DFT results

According to BLYP+D3, wurtzite GaP (-1.6% axial strain in the [0001] direction) has a V/N of 21.2 Å³ per atom. Experimentally, unstrained GaP (F-43m) has a volume of 20.24 Å³/atom (diffraction).

At the r2SCAN level, Al3PtRu4Ti2 (R3m) (-3% axial strain in the [0001] direction) shows a mean transverse strain ε_trans of 0.859 %.

At the r2SCAN level, CuNi2Co (P2/m) (-2.4% axial strain in the [010] direction) shows a magnetization M of 0.78 μB per atom.

At the PBEsol level, CuSrOTe (Cmcm) (remark: without LO-TO splitting) shows a highest-frequency Γ mode without LO–TO splitting of 575 1/cm.

According to PBE, TiZrBa2O6 (Fm-3m) (remark: doubtful: it includes the strain energy of another functional's geometry) has a formation energy of -3.17 eV/atom.

At the PBEsol level, MoFeBa2O6 (P4/mmm) shows a magnetization M of 0.37 μB per atom. Experiment gives MoFeBa2O6 (cubic double perovskite) a saturation moment per atom of 0.36 μB (polycrystal, slight Fe/Mo disorder, annealed 1300 C, magnetization).

According to r2SCAN, a two-dimensional (2D) nanosheet of ReSSe (remark: doubtful) has a WF of 4.27 eV.

At the r2SCAN level, wurtzite CdTe (P63mc) shows an elastic stiffness coefficient c33 of 69.76 GPa, an elastic stiffness coefficient c44 of 11.38 GPa, a νH of 0.347, a longitudinal wave speed cL in a polycrystal of 3.218 km s⁻¹, a polycrystalline shear wave velocity of 1.559 km s⁻¹ and a Debye temperature from elastic wave velocities of 158.9 K. In experiments on CdTe (F-43m), the longitudinal speed of sound is 3.08 km/s. In experiments on CdTe (zincblende, F-43m), the Poisson's ratio is 0.41, the transverse speed of sound is 1.7 km/s (300 K) and the Debye temperature is 160 K (calorimetric, low-temperature limit).